DFT results

Q: What does PBE+D3 give for KI (P63/mmc) (at 1 GPa)?
A: The K_0 is 15 GPa.
When KI (NaCl structure, Fm-3m) at ambient pressure is measured, the bulk modulus is 11.7 GPa (298 K, adiabatic).

Q: What does PBEsol give for Sc2InGaO6 (No. 146)?
A: The K_0 is 185 GPa.

Q: What does PET-OMAD-S (machine-learned potential) give for In2BP2As (No. 44)?
A: The K_0 is 78 GPa.

Task: estimate the rigid-ion Morse (force field) result for GeSi3O8 (No. 10).
Answer: K_0 298 GPa

Task: estimate the PBE result for rock-salt ZrN (Fm-3m).
Answer: K_0 250 GPa
When it is measured, the bulk modulus is 216 GPa (single crystal, from measured single-crystal elastic constants).

Q: What does PET-OMat-S (machine-learned potential) give for Ta2WSi6 (C222)?
A: The K_0 is 195 GPa.

Q: What does PBE give for Cu2AlGaO4 (P-3m1)?
A: The K_0 is 159 GPa.

Task: estimate the rVV10 result for WSeTe (P-3m1).
Answer: K_0 46 GPa

Q: What does PBEsol give for InBNP (P3m1)?
A: The K_0 is 136 GPa.

Q: What does PET-OMat-S (machine-learned potential) give for SnSi5 (No. 156)?
A: The K_0 is 74 GPa.

Task: estimate the PET-OMat-S (machine-learned potential) result for TaSi4C5 (No. 160).
Answer: K_0 201 GPa

Task: estimate the PBE result for SnSiC2 (P63mc).
Answer: K_0 158 GPa

Task: estimate the PBEsol result for B1 lanthanum monophosphide.
Answer: K_0 78 GPa
In the lab, it shows a bulk modulus of 67 GPa.

Task: estimate the MACE-MPA-0 (machine-learned potential) result for In3Ga3N2As4 (No. 6).
Answer: K_0 66 GPa

Q: What does PBEsol give for Ge5C3 (No. 215)?
A: The K_0 is 137 GPa.

Q: What does MACE-MPA-0 (machine-learned potential) give for LiCa2InO4 (P4/mmm)?
A: The K_0 is 88 GPa.